## Pb2ZrHfO6 [Pmm2]
LAK results
atomic volume: 15 Å³/atom

## cubic Ca3GeO [Pm-3m], fixed Ca3PbO cell
MACE-MPA-0 (machine-learned potential) results
lowest zone-centre optic mode frequency (negative when imaginary): 92.67 1/cm

## rhombohedral PbGe [R-3m]
rev-vdW-DF2 results
atomic volume: 28 Å³/atom

## cubic Fe2TaSc [Fm-3m], fixed TiTaFe2 cell
DFT (PBEsol) results
largest local spin magnetic moment μ_spin: 0.000 μB
Poisson's ratio νH in the Hill approximation: 0.313
longitudinal sound speed in the polycrystalline material: 6.022 km/s
transverse acoustic velocity vT in polycrystalline form: 3.142 km/s
elastic Debye temperature θD: 443.5 K

## rhombohedral NbTe2 [R3m]
RPBE results
computed electronic band gap: 0.0 eV
lab value: NbTe2 (C2/m): band gap = 0 eV (a metal, no gap)

## tetragonal Pt9Fe2Mn [P4/mmm]
AM05 results
computed electronic band gap: 0.0 eV

## tetragonal MoZrK2O6 [P4/mmm]
r2SCAN meta-GGA results
atomic volume: 13 Å³/atom

## monoclinic ordered Hf0.25Ti0.75N [C2/m]
LDA (VWN) results
density of states within about 0.2 eV of the Fermi energy: 0.420 states/eV per atom

## FeAl [Pm-3m]
DFT (PBEsol) results
mass density: 5.966 g/cm^3
⟨dNN⟩: 2.465 Å
a-axis lattice constant: 2.846 Å
average nearest-neighbor distance at the 8-coordinate Fe site: 2.465 Å
lab value: density = 5.56 g/cm³, a = 2.903 Å (CsCl type)

## BaCaSn2O6 [I-42m]
MACE-MPA-0+D3(BJ) (machine-learned potential) results
atomic volume: 14 Å³/atom

## dhcp Pd [P63/mmc], +2% biaxial strain in the (0001) plane
MEAM (force field) results
atomic volume: 15 Å³/atom
lab value: unstrained Pd (Fm-3m): volume = 14.71 Å³/atom (diffraction)

## Ga2AlBP4 [Pm]
DFT (PBE) results
computed Eg^dir: 0.785 eV

## tetragonal ZnGeAs2 [P-4m2]
PBE+D3(BJ) results
atomic volume: 23 Å³/atom
lab value: ZnGeAs2 (I-42d): volume = 22.40 Å³/atom (diffraction)

## monoclinic GeBiSbTe4 [C2/m], +1% isotropic strain within the (001) plane
DFT (PBE) results
energy relative to the unstrained structure: 1.302 meV/atom
mean in-plane stress σ∥ (positive = tensile): 0.680 GPa

## monoclinic ordered Zr0.5Ti0.5Se2 [P21/m]
RPBE results
remark: doubtful: it includes the strain energy of another functional's geometry
formation energy: -1.0 eV/atom

## 2H-WSe2 [P63/mmc], +0.5% isotropic strain within the (0001) plane
GFN1-xTB (tight binding) results
atomic volume: 19 Å³/atom
lab value: unstrained WSe2 (P63/mmc): volume = 20.15 Å³/atom (diffraction)

## tetragonal TiPbO3 [P4mm], -2.25% uniaxial strain parallel to [001]
GLLB-SC results
computed electronic band gap: 3.4 eV

## rhombohedral CoRuSi4 [R-3m], under an applied pressure of 12 GPa
DFT (PBE) results
a-axis lattice constant: 3.673 Å
c: 20.24 Å
mass density: 5.737 g/cm^3
⟨dNN⟩: 2.278 Å
distance from cobalt to the closest atom in its first coordination shell: 2.230 Å
longest Co bond length in the first coordination shell: 2.285 Å

## Ir2GeSi2 [I4/mmm], +2.25% biaxial strain in the (001) plane, other dimensions held
r2SCAN meta-GGA results
density of states within about 0.2 eV of the Fermi energy: 0.408 states/eV per atom
energy relative to the unstrained structure: 20.66 meV/atom
mean in-plane stress σ∥ (positive = tensile): 8.588 GPa

## monoclinic ordered Sn0.1Si0.4Ge0.5 [Cm], +3.6% isotropic strain within the (010) plane
DFT (PBE) results
longest Ge bond length in the first coordination shell: 2.729 Å
strain perpendicular to the (010) plane: -1.382 %

## Lu3Ni2Ge3 [Cmcm]
DFT (PBE) results
formation energy: -0.8 eV/atom

## monoclinic Pt2SnMoS8 [C2/m]
DFT (PBE) results
mass density: 5.367 g/cm^3
⟨dNN⟩: 2.431 Å
a-axis lattice constant: 12.16 Å
b lattice parameter: 7.215 Å
c: 7.331 Å
angle between the a and c axes of the conventional cell: 124.0 °

## orthorhombic NiCo3Si8 [Pmmm]
GFN1-xTB (tight binding) results
atomic volume: 14 Å³/atom

## monoclinic Ti2BiKO6 [C2/m], fixed KBiZr2O6 cell
DFT (PBE) results
mh* (harmonic average over directions): 0.745 m0

## trigonal ordered CuCl0.5I0.5 [P3m1]
GFN1-xTB (tight binding) results
computed Eg^dir: 1.912 eV

## rhombohedral VPbGe2 [R3m]
DFT (PBE) results
remark: not the ground state
computed electronic band gap: 0.0 eV

## RuCo3Si8 [R-3m], at 6 GPa
r2SCAN meta-GGA results
atomic volume: 13 Å³/atom

## cubic TiO2 [Fm-3m], fixed ZrO2 cell
DFT (PBEsol) results
⟨dNN⟩: 2.188 Å
average nearest-neighbor distance at the 8-coordinate Ti site: 2.188 Å

## ZrTiSi2 [Pmn21], +1% biaxial strain in the (001) plane
DFT (PBEsol) results
computed electronic band gap: 0.0 eV

## tetragonal HfZrPbBaO6 [I-4]
DFT (PBEsol) results
mass density: 8.320 g/cm^3
⟨dNN⟩: 2.208 Å
a-axis lattice constant: 5.826 Å
c: 8.352 Å
average nearest-neighbor distance at the 8-coordinate Ba site: 2.841 Å

## hexagonal Ni5Sc [P6/mmm], -2.4% uniaxial strain parallel to [0001]
RPBE results
computed electronic band gap: 0.0 eV

## hexagonal Ni2RbCs2F9 [P63/mmc]
PBE+U results
atomic volume: 18 Å³/atom